DFT results

## C13H10Ag3As2NO5 (space group P-1)
r2SCAN+rVV10 results
cell volume per atom: 11.6 Å³ per atom

## monoclinic BaMgTiF7 (space group P21/c)
r2SCAN+U results
cell volume per atom: 13.3 Å³ per atom

## cubic SrMg22Ga6 (space group Fm-3m)
r2SCAN results
cell volume per atom: 22.6 Å³ per atom

## tetragonal Ba4CaZn5 (space group P4/mmm)
r2SCAN results
cell volume per atom: 31.9 Å³ per atom

## Cu2Si2As3P (space group C2)
r2SCAN results
cell volume per atom: 19.6 Å³ per atom

## YHfIn (space group P4/nmm)
r2SCAN results
cell volume per atom: 26.3 Å³ per atom

## orthorhombic Al5Ge (space group Cmmm)
r2SCAN results
cell volume per atom: 16.2 Å³ per atom

## monoclinic RbCrIO6 (space group C2)
r2SCAN results
cell volume per atom: 15.8 Å³ per atom

## Ca3Pd2Au9 (space group Immm)
r2SCAN results
cell volume per atom: 20.4 Å³ per atom

## La3Fe2Cu2Si4 (space group Immm)
r2SCAN results
cell volume per atom: 19.4 Å³ per atom

## monoclinic KEu(CO3)2 (space group C2/c)
r2SCAN results
cell volume per atom: 13.5 Å³ per atom

## orthorhombic Ta6Cr5Fe (space group Immm)
r2SCAN results
cell volume per atom: 14.7 Å³ per atom

## BiCuPdSe3 (space group P212121)
r2SCAN results
cell volume per atom: 23.1 Å³ per atom
experiment: volume = 22.66 Å³/atom (diffraction)

## monoclinic Na2MgHfTe4 (space group P2/m)
r2SCAN+rVV10 results
cell volume per atom: 28.4 Å³ per atom

## orthorhombic NaNbO3 (space group Pna21)
r2SCAN results
cell volume per atom: 11.8 Å³ per atom
experiment: NaNbO3 (Pbcm): volume = 11.92 Å³/atom (diffraction)

## inverse spinel NiGa2O4 (space group Imma)
r2SCAN+U results
cell volume per atom: 10.3 Å³ per atom